Computed values

optB88-vdW predicts that Fe2CoSn3 [Cmmm] has a theoretical bandgap energy of 0.00 eV.
DFT-PBEsol predicts that the Zr(Sr) defect in Sr2Ag3GaAl4 [P-4m2] (12.5% Zr) has an electronic DOS in a window of about ±0.4 eV centered on the Fermi energy of 0.438 states/eV per atom.
DFT (r2SCAN) predicts that Co10CuNi [Cm] has a formation energy from the elements of 0.03 eV/atom.
DFT (r2SCAN) predicts that pašavaite (Pd3Pb2Te2) has a lattice parameter along the a axis of 6.010 Å, a unit cell dimension b of 8.660 Å and a c lattice constant of 6.584 Å. When Pd3Pb2Te2 (Pmmn) is measured, a = 5.938, b = 8.599, c = 6.317 Å (diffraction, on the paper's own axes).
optB88-vdW predicts that the (10-11) surface of Ni3Cu2 [R-3m] (8.5 Å film) has an electronic DOS in a window of about ±0.2 eV centered on the Fermi energy of 1.201 states/eV per atom, a degree of spin polarisation around EF of -67.78 % and a maximum spin magnetic moment on a single atom of 0.672 μB.
DFT (r2SCAN) gives Hg substituting for Cd in Ag2CdSiSe3Te [Cm] (1 in 4) a theoretical maximum bandgap in the neighbourhood of the Fermi energy of 0.510 eV and a theoretical energy gap between occupied and unoccupied states of 0.510 eV.
optB88-vdW gives BaMnO3 [R3m] a maximum spin magnetic moment on a single atom of 2.540 μB. In experiments on BaMnO3 (hexagonal, P63/mmc), the ordered moment is 3 μB (for Mn, 1.8 K).
hybrid DFT (HSE06) predicts that Ba3Lu2O6 [I4/mmm] has a lattice parameter along the a axis of 4.303 Å, a c lattice constant of 21.42 Å, a density of 7.183 g/cm3, an average distance from each atom to its closest neighbor of 2.264 Å and a shortest interatomic distance of 2.067 Å.
hybrid DFT (HSE06) gives the Ag(Pt) defect (site 4 of 4) in Ti4Pt4Ge3Si [R3m] (1 in 12) a theoretical energy gap between occupied and unoccupied states of 0.000 eV.
r²SCAN+D3(BJ)-ATM gives the Ge(Sn) defect (next to 1 Pt and 1 Sn) in Sr3PtSn3 [P-1] (1 in 12) an electronic DOS in a window of about ±0.4 eV centered on the Fermi energy of 0.402 states/eV per atom.
AM05 gives a slab model of the (110) surface of Ti3Fe2Pd (about 8 Å thick (on the ordered crystal's own axes)) an electronic DOS in a window of about ±0.2 eV centered on the Fermi energy of 0.801 states/eV per atom.
DFT (LDA) gives Ti2NbMo3 [Amm2] an electronic DOS in a window of about ±0.2 eV centered on the Fermi energy of 0.918 states/eV per atom.
DFT-PBEsol gives a (110)-oriented surface of SrSc4Zn5 [P4/mmm] (9.6 Å film) an electron work function of 3.51 eV.
optB88-vdW gives the V(O)× defect (site 2 of 2) in LiRuO3 [C2/m] (30-atom cell) an electronic DOS in a window of about ±0.4 eV centered on the Fermi energy of 0.478 states/eV per atom.
DFT-PBEsol predicts that the V(N)× defect (site 1 of 2) in Al2NP [P3m1] (32-atom cell) (remark: doubtful: the moment doesn't fit the electron count, so bands are partly filled on this k-mesh) has a theoretical energy gap between occupied and unoccupied states of 0.000 eV.
r²SCAN+SOC predicts that a (11-20)-oriented surface of TiNbMo2N4 [P-6m2] (7.1 Å film) has an electron work function of 3.77 eV.
HISS predicts that a neutral Ga vacancy in Ti5IrGa2 [I4/mmm] (32-atom cell) has an electronic DOS in a window of about ±0.4 eV centered on the Fermi energy of 0.514 states/eV per atom.
r²SCAN+SOC gives Mg4Ag5AuInHg [P2/m] (remark: doubtful: it includes the strain energy of another functional's geometry) a formation energy from the elements of -0.21 eV/atom.
B3PW91 gives Al8PAs3Sb4 [R3m] a theoretical maximum bandgap in the neighbourhood of the Fermi energy of 1.523 eV and a theoretical energy gap between occupied and unoccupied states of 1.523 eV.
DFT-PBEsol predicts that Mg substituting for Ag (5-fold site) in Ag2Mo2O7 [P-1] (1 in 8) has a theoretical maximum bandgap in the neighbourhood of the Fermi energy of 1.064 eV and a theoretical energy gap between occupied and unoccupied states of 0.000 eV. When undoped Ag2Mo2O7 (P-1) is measured, the band gap is 2.63 eV (diffuse reflectance).
SCAN+rVV10 predicts that the (11-20) surface of Au2GeSb [R-3m] (5.9 Å film) (remark: doubtful: it includes the strain energy of another functional's geometry) has a specific surface energy of 0.86 J/m^2.
MACE-MPA-0 (machine-learned potential) gives the Bi(Y) defect (12-fold site) in YSi3 [I4/mmm] (1 in 8) a substitutional energy of 4.28 eV.
PBEsol+DMFT predicts that Ca2MnSbO6 [P21/m] (remark: not the ground state) has a largest long-lived d-shell local moment in the paramagnetic state of 3.903 μB and a largest instantaneous d-shell magnetic moment of 3.983 μB.
BLYP gives a (100)-oriented surface of Ni2SeTe2 [P-1] (10.9 Å film) an electron work function of 4.52 eV.